Simulation summary

We ran GW (G0W0@PBEsol) on MoSSe (P-6m2, no. 187) and found that its calculated E_g is 1.1 eV. Measurements on MoSSe (P3m1) find a band gap of 1.96 eV (film, 1 layer, 13 K, scanning tunnelling spectroscopy).